Within DFT-PBEsol, willemite-II Si$_3$N$_4$ is found to have an electron effective mass of 0.60 mₑ. When Si3N4 (amorphous) is measured, the electron mass is 0.5 m_e (film, approximate value).

Within SevenNet-0 (machine-learned potential), Tl2CO3 [C2/m] (+4.5% biaxial strain in the (010) plane) (remark: doubtful: it relaxed to a cell whose proportions differ from the given one's by over 8%) is found to have a V/N of 19.7 A^3/atom.

Within DFT-PBE, tetragonal Ba4 Hf5 O15 Pb1 [#123] (using the Ba$_4$PbTi$_5$O$_{15}$ cell parameters) is found to have a calculated band gap of 3.90 eV.

rhombohedral Fe1 Hf1 N1 O1 [#160] was studied in DFT-PBEsol, where its net spin moment equals 0.75 μ_B/atom.

orthorhombic Hf2 Nb3 [#69] ((100)-plane biaxial strain: -0.75%) was studied in PET-OMat-S (machine-learned potential), where its V/N equals 19.7 A^3/atom.

SnGeSe2 [R-3m] (+3.6% uniaxial strain along [11-20], other dimensions held) was studied in PET-OMat-S (machine-learned potential), where its lowest zone-center optical phonon frequency (negative if imaginary) equals -97.93 cm^-1.

RhCo4 [R-3m] was studied in PET-OMat-S (machine-learned potential), where its V/N equals 11.7 A^3/atom.

Within Stillinger-Weber (force field), zinc-blende CdS [F-43m] (+1.5% biaxial strain in the (111) plane) is found to have a V/N of 25.4 A^3/atom. Experimentally, unstrained CdS (F-43m) has a volume of 24.81 Å³/atom (diffraction).

Within DFT-PBE, rhombohedral Al1 F6 Ga1 [#148] (+2.25% biaxial strain parallel to (0001), zero out-of-plane strain) is found to have a static ε$_r$ of 5.8.

hcp Tc (at a pressure of 5 GPa) was studied in CHGNet 0.3.0 (machine-learned potential), where its V/N equals 14.3 A^3/atom. In the lab, Tc (P63/mmc) at ambient pressure shows a volume of 14.30 Å³/atom (diffraction).

monoclinic N3 Nb1 Ta2 [#8] ((001)-plane biaxial strain: -1%) was studied in DFT-PBEsol, where its a-axis lattice constant equals 7.581 Å, its unit cell dimension b equals 2.899 Å, its c equals 5.858 Å, its theoretical density equals 13.09 g/cm3, its mean nearest-neighbour distance equals 2.194 Å and its minimum distance from Ta to its nearest neighbors equals 2.191 Å.

K2NCl [P-6m2] was studied in WC (remark: doubtful: it includes the strain energy of another functional's geometry), where its heat of formation equals -0.90 eV atom⁻¹.

Within WC, rhombohedral Cd1 Ge2 O6 Zn1 [#146] (using the CdZnHf$_2$O$_6$ cell parameters) (remark: doubtful) is found to have a direction-averaged hole mass m$_h$ (harmonic mean) of 2.920 mₑ.

Within DFT-PBE, Y2GeSiO7 [C2/m] (C2/m order with 100% unlike pairs) (remark: doubtful: it includes the strain energy of another functional's geometry) is found to have a heat of formation of -2.88 eV atom⁻¹.

Within DFT-HSE06, InGaAlN3 [P3m1] is found to have a calculated lowest direct band-gap energy E$_{dir}$ of 1.971 eV.

orthorhombic B3 In1 N3 P1 [#25] was studied in PET-OMat-S+D3(BJ) (machine-learned potential), where its V/N equals 12.1 A^3/atom.

1T-TiSe$_2$ ((0001)-plane biaxial strain: +1%) was studied in DFT (LDA) (remark: without LO-TO splitting), where its maximum zone-center phonon frequency (no LO-TO splitting) equals 299 cm^-1.

tetragonal Be12 Ta1 [#139] ((100)-plane biaxial strain: +4.5%) was studied in DFT-PBE, where its calculated band gap equals 0.00 eV. As measured, unstrained Be12 Ta1 (I4/mmm) has a band gap of 0 eV (metallic, no gap).

NaAuHg [P-6m2] was studied in RPBE, where its heat of formation equals -0.33 eV atom⁻¹.

Within DFT-PBE, Fe3Co2Pd5 [C2/m] (+1.6% biaxial strain in the (100) plane, other dimensions held) (remark: doubtful) is found to have an energy difference ΔE with respect to the unstrained lattice of 8.065 meV per atom.

Within vdW-DF-cx, orthorhombic Ge5 Si3 Sn2 [#44] (-1.5% uniaxial deformation along [010]) is found to have an energy difference ΔE with respect to the unstrained lattice of 1.996 meV per atom and a uniaxial stress (tension positive) of -1.750 GPa.

Within DFT-PBE, hexagonal Ir3 La1 Pb2 [#191] is found to have a DOS near E$_F$ (about ±0.2 eV) of 0.531 states/eV per atom.

Within GW (G0W0@PBE), orthorhombic Br1 Cl3 Li4 [#65] is found to have a calculated lowest direct band-gap energy E$_{dir}$ of 7.874 eV.

hexagonal LaBr3 [P63/m] was studied in HSE06@PBE, where its calculated band gap equals 5.39 eV. Experimentally, it has a band gap of 5.9 eV.

orthorhombic O3 Si1 Zn1 [#44] (-3% uniaxial deformation along [010]) was studied in rigid-ion Morse (force field), where its energy difference ΔE with respect to the unstrained lattice equals 6.427 meV per atom and its uniaxial stress (tension positive) equals -7.671 GPa.

Within DFT-r2SCAN, hexagonal Al2 Cu1 In1 O4 [#187] is found to have a V/N of 10.8 A^3/atom.

rutile TiO$_2$ [#136] was studied in HSEsol, where its calculated lowest direct band-gap energy E$_{dir}$ equals 3.252 eV. Experiment gives it a smallest direct gap of 3.2 eV (rutile).

Within rigid-ion Morse (force field), orthorhombic O4 Si1 Ti1 [#65] is found to have a V/N of 9.4 A^3/atom.

PdNi3Ge4 [Pm] was studied in DFT-PBE, where its minimum distance from Ni to its nearest neighbors equals 2.332 Å and its d$_{max}$ from Ni to its first coordination shell equals 2.893 Å.

Within DFT-r2SCAN, Cd2MgSe3 [P3m1] (+4.5% uniaxial strain along [1-100]) is found to have an electron effective mass of 0.13 mₑ.

TiNb4VN6 [Pmm2] (at 8 GPa) was studied in DFT-PBEsol, where its DOS near E$_F$ (about ±0.4 eV) equals 0.512 states/eV per atom.

Within PET-OMat-S (machine-learned potential), spinel CdAl$_2$S$_4$ is found to have a V/N of 19.9 A^3/atom. As measured, CdAl2S4 (I-4) has a volume of 22.82 Å³/atom (diffraction).